Calculated properties

orthorhombic BaTiO$_{3}$ (C222$_{1}$) was studied in optB88-vdW (remark: doubtful: it includes the strain energy of another functional's geometry), where its formation energy equals -3.57 eV atom⁻¹. When BaTiO3 (P4mm) is measured, the formation enthalpy is -1647 kJ/mol (298 K).
Within PBEsol+DMFT, α-TiAu is found to have a calculated E$_{gap}$ of 0.00 eV.
Within MACE-MPA-0+D3(BJ) (machine-learned potential), Ga6Al4As5P3Sb2 (C2) is found to have a K$_{0}$ of 78 GPa.
Within r²SCANh, Au replacing Ge in spinel Ni$_{2}$GeO$_{4}$ (on 1 of 4 sublattice sites) (remark: doubtful) is found to have a calculated largest energy gap near the Fermi level of 1.367 eV, a calculated gap between the highest occupied and lowest unoccupied levels of 0.000 eV, a total magnetization of the cell of 13 μ_B and a maximum local spin moment of 1.636 μ_B.
η-AuSn$_{4}$ (Ccce) was studied in PET-OMAD-S (machine-learned potential), where its cell volume per atom equals 24.8 Å³ per atom. In experiments on AuSn4 (Aea2), the volume is 24.84 Å³/atom (diffraction).
Within r²SCAN-L, tetragonal TiCu$_{8}$ (I4/mmm) is found to have a DOS near E$_{F}$ (about ±0.4 eV) of 0.651 states/eV per atom.
Within HISS, trigonal SnTe$_{2}$ (0001) (P$\bar{3}$m1) (11.4 Å thick film) is found to have a workfunction of 5.24 eV.
Within r2SCAN meta-GGA, rhombohedral HfZr$_{4}$Ti$_{2}$N$_{7}$ (R3m) is found to have a DOS near E$_{F}$ (about ±0.4 eV) of 0.349 states/eV per atom.
tetragonal Y$_{2}$Au$_{2}$Bi (P4/mbm) was studied in rev-vdW-DF2, where its DOS near E$_{F}$ (about ±0.2 eV) equals 0.583 states/eV per atom.
Within SevenNet-l3i5+D3(BJ) (machine-learned potential), a neutral missing N atom (site 4 of 6) in monoclinic Mg$_{3}$Y$_{2}$Si$_{3}$N$_{8}$ (Pm) (32 atoms per supercell, pure elements as reference) is found to have an E$_{form}$ of 3.67 eV.
monoclinic ordered Mo$_{0.5}$W$_{0.5}$B$_{2}$ (Cm) was studied in PET-MAD-S 1.6 (machine-learned potential), where its cell volume per atom equals 9.1 Å³ per atom.
Within vdW-DF3-opt2, a two-dimensional structure of trigonal Hf$_{3}$S$_{4}$Se$_{2}$ (P31m) (N = 2 layers) (remark: doubtful) is found to have a valence band maximum below the vacuum level of 6.13 eV.
Within HSE06 hybrid DFT, Zr4Fe2Pt2SbAs3 (C2) is found to have a mean Sb–neighbor distance (10 nearest neighbors) of 2.875 Å and a mean As–neighbor distance (10 nearest neighbors) of 2.847 Å.
Within HSE06 hybrid DFT, orthorhombic Cu$_{2}$SiTe$_{3}$ (Imm2) is found to have a DOS near E$_{F}$ (about ±0.2 eV) of 0.045 states/eV per atom.
Within DFT (PBEsol), Pb substituting for Sn in Ti2ZnSn (P4/mmm) (1 in 8) is found to have a DOS near E$_{F}$ (about ±0.4 eV) of 0.793 states/eV per atom.
Within HSE06 hybrid DFT, a neutral native Cl interstitial in trigonal RbLiTeCl$_{6}$ (P312) (supercell of 27 atoms) (remark: doubtful) is found to have a calculated largest energy gap near the Fermi level of 2.038 eV.